DFT results

formula; space group; case; functional; remark; largest on-site spin moment [Bohr magnetons]; experimental value
Zr2VSe6; R-3, #148; 2D form, 2 layers; HISS; -; 1.204; -
VAlO3 (010) surface; P2_1/m, #11; 12.2 Å film; HSE06 hybrid DFT; not the ground state; 1.678; -
BaCuMnSe3 (110) surface; Cmcm, #63; 3.8 Å film; r2SCAN meta-GGA; -; 4.104; -
NiZnGeO4; Cmcm, #63; -; DFT (PBEsol); not the ground state; 1.590; -
Sr2NiWO6; I4/m; -; optB88-vdW; -; 1.589; ordered moment = 1.9 μB (tetragonal B-site ordered double perovskite, for Ni, 1.5 K, neutron powder diffraction)
hexagonal TbH3O3 (0001) surface; -; 7.0 Å film; DFT (PBEsol); -; 5.872; -
BaOsFeO6 (11-20) surface; P312, #149; 7.6 Å film; HSE06 hybrid DFT; -; 4.045; -
samarium oxysulfide (Sm2O2S); P-3m1, #164; -; r2SCAN meta-GGA; -; 4.852; -
CdZn5S5Se; R3, #146; neutral interstitial Cu (Cu_i), 24-atom cell; Hartree-Fock; -; 0.174; -
FePd8; I4/mmm, #139; neutral interstitial O (O_i), 27-atom cell; HSE06 hybrid DFT; -; 3.856; -
CrCu8 (110) surface; I4/mmm, #139; 10.8 Å film; r2SCAN+rVV10; doubtful: the result may have an error that comes from the set-up or the analysis; 3.447; -
Cr2Ti2NbN5; I4mm, #107; neutral N vacancy (VN) (next to 1 Cr, 4 Nb and 1 Ti), 50-atom cell; HSE06 hybrid DFT; not the ground state; 2.590; -
UPb2 (100) surface; Cmmm, #65; 6.7 Å film; HSE06 hybrid DFT; doubtful: the result may have an error that comes from the set-up or the analysis; 2.047; -
Cs2TlMnCl6; -; (110) surface slab, about 8 Å thick (on the ordered crystal's own axes); r2SCAN meta-GGA; -; 3.736; -
tantala (Ta2O5); Cmmm, #65; Ta-site Ir (IrTa), 1 in 8; HSE06 hybrid DFT; doubtful: differences from other cells or methods may come from unequal k-meshes, smearings or other settings; 0.895; -
cubic indium germanate; -; Ge-site Re (ReGe), 1 in 8; HSE06 hybrid DFT; doubtful: differences from other cells or methods may come from unequal k-meshes, smearings or other settings; 1.703; -